Computed values

[optB88-vdW] trigonal Se6 Sn2 Ta1 (P-3m1, no. 164), (0001) biaxial strain, ε = +1%: calculated bandgap energy = 0.00 eV
[DFT-PBEsol] monoclinic Co2 Ge1 Ni2 Si3 (Pm, no. 6), -4.5% biaxial (100) strain at constant perpendicular cell length: calculated bandgap energy = 0.00 eV
[DFT-PBEsol] orthorhombic Na2SiO3 (sodium metasilicate) (Cmc2_1, no. 36): calculated bandgap energy = 3.76 eV
[DFT-PBEsol] orthorhombic Ba3 O9 Ti2 Zr1 (Cmm2, no. 35), under 7.5 GPa pressure: calculated bandgap energy = 2.16 eV
[HSE06@PBE] tetragonal Ag2 As1 K1 O4 (I-42m, no. 121): calculated bandgap energy = 1.73 eV
[DFT-PBE] tetragonal O6 Sc2 Si1 Zn1 (I4/m, no. 87), under 2 GPa pressure: calculated bandgap energy = 1.99 eV
[HSE06@PBE] Cd1 Cl4 Zn1, nanosheet, both in-plane lattice constants changed by +2.4%: calculated bandgap energy = 5.19 eV
[GW (G0W0@PBE)] Na3OI (Pm-3m), -1.2% biaxial strain in the (001) plane: calculated bandgap energy = 3.28 eV
[DFT-r2SCAN] Cs2SnPbCl6 (P4/mmm), -2% biaxial strain in the (001) plane: calculated bandgap energy = 1.06 eV
[DFT-r2SCAN] rhombohedral Ge2 Hf1 Sn1 (R3m, no. 160): calculated bandgap energy = 0.00 eV
[HSE06@PBE] cubic perovskite cesium cadmium fluoride (Pm-3m, no. 221), +3.6% [001] uniaxial strain: calculated bandgap energy = 5.17 eV
[GLLB-SC] Ba2OI2 (Cmmm), +2% uniaxial strain along [010]: calculated bandgap energy = 4.98 eV
[PBE0@PBE] hexagonal Ge3 N8 Si3 (P-6, no. 174), +3% biaxial (0001) strain at constant perpendicular cell length: calculated bandgap energy = 4.66 eV
[WC] rock-salt lithium hydride, +1.6% [111] uniaxial strain: calculated bandgap energy = 2.82 eV
[DFT-PBE] wurtzite aluminum arsenide, +1.5% [0001]/[11-20] shear strain (remark: doubtful: the k-points may have missed a band edge, or a crossing of bands): calculated bandgap energy = 1.74 eV [lab value: unstrained AlAs (cubic, F-43m): band gap = 2.16 eV (indirect)]
[HSEsol] rhombohedral Ge2 S1 Se3 Sn2 (R-3m, no. 166), +2.4% biaxial (0001) strain at constant perpendicular cell length (remark: doubtful: the step to a band edge, which was taken from another method's bands, may not hold here): calculated bandgap energy = 0.00 eV
[DFT-PBEsol] hexagonal As1 P1 Ru2 Sc2 (P-6, no. 174): calculated bandgap energy = 0.00 eV
[DFT-PBE] W4MoN5 (P-6m2): calculated bandgap energy = 0.00 eV
[DFT-PBEsol] tetragonal Ba2 O6 Ti1 Zr1 (P4/mmm, no. 123), +0.8% [110] uniaxial strain: calculated bandgap energy = 1.80 eV [lab value: unstrained Ba2 O6 Ti1 Zr1 (alloy, Pm-3m): band gap = 3.3 eV (diffuse reflectance)]
[r2SCAN+SOC] I2 La1 Te2, nanosheet, using the HfTe2I2 cell parameters: calculated bandgap energy = 0.67 eV
[AM05] monoclinic Al4 B1 Ga1 N6 (Cm, no. 8), under 3 GPa pressure: calculated bandgap energy = 3.47 eV
[GW (G0W0@PBE)] h-boron nitride, [11-20] axis strained by +1.6%, remaining dimensions unchanged: calculated bandgap energy = 4.97 eV [lab value: unstrained BN (hexagonal, P63/mmc): band gap = 5.9 eV]
[DFT-PBE] hexagonal Cu1 La1 Ni4 (P-6m2, no. 187), +0.5% [0001] uniaxial strain: calculated bandgap energy = 0.00 eV [lab value: unstrained Cu1 La1 Ni4 (Haucke compound, P6/mmm): band gap = 0 eV (a metal, no gap)]
[DFT-PBEsol] monoclinic As4 Co3 Ni3 P2 (Cm, no. 8), (010) biaxial strain, ε = +0.8%: calculated bandgap energy = 0.00 eV